{"compound": "hcp Mg", "space_group": "P63/mmc", "system": "at 2 GPa", "observed": "Mg (P63/mmc) at ambient pressure: Poisson's ratio = 0.3 (acoustic wave velocities), longitudinal speed of sound = 5.77 km/s (ultrasonic), transverse speed of sound = 3050 m/s (mean value), Debye temperature = 396 K (calorimetric, low-temperature specific heat); Mg (hcp, P63/mmc) at ambient pressure: C44 = 16.4 GPa (single crystal, 300 K)", "method": "PET-OMAD-S (machine-learned potential)", "elastic stiffness constant C44 [GPa]": 21.20, "polycrystalline Poisson's ratio ν (Hill average)": 0.278, "isotropic aggregate V_P [km/s]": 6.238, "polycrystalline transverse sound velocity [km/s]": 3.461, "Debye temperature (elastic) [K]": 414.1}
{"compound": "LiMgAgSn", "space_group": "F-43m", "method": "PBEsol", "elastic stiffness constant C44 [GPa]": 46.66, "polycrystalline Poisson's ratio ν (Hill average)": 0.351}
{"compound": "CaZn3O4", "space_group": "P-43m", "method": "PBEsol", "elastic stiffness constant C44 [GPa]": 40.63, "polycrystalline Poisson's ratio ν (Hill average)": 0.397, "isotropic aggregate V_P [km/s]": 5.812, "polycrystalline transverse sound velocity [km/s]": 2.404, "Debye temperature (elastic) [K]": 345.2}
{"compound": "Zn2STe", "space_group": "R3m", "method": "PET-OMAD-S (machine-learned potential)", "elastic stiffness constant C44 [GPa]": 20.19, "polycrystalline Poisson's ratio ν (Hill average)": 0.310, "isotropic aggregate V_P [km/s]": 4.229, "polycrystalline transverse sound velocity [km/s]": 2.220, "Debye temperature (elastic) [K]": 258.1}
{"compound": "Mg3Cd", "space_group": "P63/mmc", "observed": "Debye temperature = 290 K", "method": "PBEsol", "elastic stiffness constant C44 [GPa]": 24.76, "polycrystalline Poisson's ratio ν (Hill average)": 0.261, "isotropic aggregate V_P [km/s]": 4.630, "polycrystalline transverse sound velocity [km/s]": 2.633, "Debye temperature (elastic) [K]": 315.2}
{"compound": "otavite (CdCO3)", "method": "PET-OMAD-S (machine-learned potential)", "elastic stiffness constant C44 [GPa]": 35.90, "polycrystalline Poisson's ratio ν (Hill average)": 0.341, "isotropic aggregate V_P [km/s]": 5.431, "polycrystalline transverse sound velocity [km/s]": 2.667, "Debye temperature (elastic) [K]": 395.8}
{"compound": "MgTi3B8", "space_group": "No. 191", "method": "PBEsol", "elastic stiffness constant C44 [GPa]": 218.8, "largest normal-mode wavenumber at the simulation cell's Brillouin-zone center [cm-1]": 930.1, "excess enthalpy over a mechanical mixture of P6/mmm MgB2 and P6/mmm TiB2 [meV atom⁻¹]": 40.76, "polycrystalline Poisson's ratio ν (Hill average)": 0.123, "isotropic aggregate V_P [km/s]": 11.55, "polycrystalline transverse sound velocity [km/s]": 7.569}
{"compound": "body-centered cubic V", "observed": "C44 = 42.6 GPa (single crystal, 300 K), Poisson's ratio = 0.363 (bcc), longitudinal speed of sound = 6023 m/s (293 K), transverse speed of sound = 2.8 km/s, Debye temperature = 390 K", "method": "LDA", "elastic stiffness constant C44 [GPa]": 15.72, "polycrystalline Poisson's ratio ν (Hill average)": 0.428, "isotropic aggregate V_P [km/s]": 6.093, "polycrystalline transverse sound velocity [km/s]": 2.161, "Debye temperature (elastic) [K]": 314.2}